DFT results

Ga2PAs in Pmn21, -2% biaxial strain in the (001) plane / r2SCAN (remark: without LO-TO splitting) / highest phonon wavenumber at q = 0 (without LO–TO splitting): 383 cm⁻¹
rock-salt InN, +1.6% (001) biaxial strain / GFN1-xTB (tight binding) (remark: without LO-TO splitting) / highest phonon wavenumber at q = 0 (without LO–TO splitting): 276 cm⁻¹ [measured: InN (F-43m): highest zone-centre phonon = 457 cm⁻¹ (film, Raman scattering)]
KF in Fm-3m / PET-MAD-S 1.6 (machine-learned potential) (remark: without LO-TO splitting) / highest phonon wavenumber at q = 0 (without LO–TO splitting): 203 cm⁻¹ [measured: highest zone-centre phonon = 185.8 cm⁻¹]
hexagonal WSi₂ in P6₂22 / optB88-vdW (remark: without LO-TO splitting) / highest phonon wavenumber at q = 0 (without LO–TO splitting): 401 cm⁻¹ [measured: WSi2 (I4/mmm): highest zone-centre phonon = 450 cm⁻¹ (film, Raman scattering)]
ScInN₂ in R3̄m, under an applied pressure of 6 GPa / r2SCAN (remark: without LO-TO splitting) / highest phonon wavenumber at q = 0 (without LO–TO splitting): 622 cm⁻¹
β-Si₃N₄, +3.6% (0001) biaxial strain / PBEsol (remark: without LO-TO splitting) / highest phonon wavenumber at q = 0 (without LO–TO splitting): 973 cm⁻¹ [measured: unstrained Si3N4 (beta, P63/m): highest zone-centre phonon = 1045 cm⁻¹ (ceramic, 300 K, micro-Raman)]
RuCo2Si6 in P-3m1 / MACE-MPA-0 (machine-learned potential) (remark: without LO-TO splitting) / highest phonon wavenumber at q = 0 (without LO–TO splitting): 355 cm⁻¹
Ir₂NiCuAl₈ in C222 / SevenNet-0 (machine-learned potential) (remark: without LO-TO splitting) / highest phonon wavenumber at q = 0 (without LO–TO splitting): 310 cm⁻¹
Cd₃BeS₂Se₂ in P3m1 / RPBE (remark: doubtful; without LO-TO splitting) / highest phonon wavenumber at q = 0 (without LO–TO splitting): 641 cm⁻¹
Ag2GaAlO4 in P-3m1 / PBEsol (remark: without LO-TO splitting) / highest phonon wavenumber at q = 0 (without LO–TO splitting): 723 cm⁻¹
YScAlN3 in Imm2 / SevenNet-l3i5 (machine-learned potential) (remark: without LO-TO splitting) / highest phonon wavenumber at q = 0 (without LO–TO splitting): 627 cm⁻¹
MgZnO₂ in P6̄m2 / PET-OMAD-S (machine-learned potential) (remark: without LO-TO splitting) / highest phonon wavenumber at q = 0 (without LO–TO splitting): 506 cm⁻¹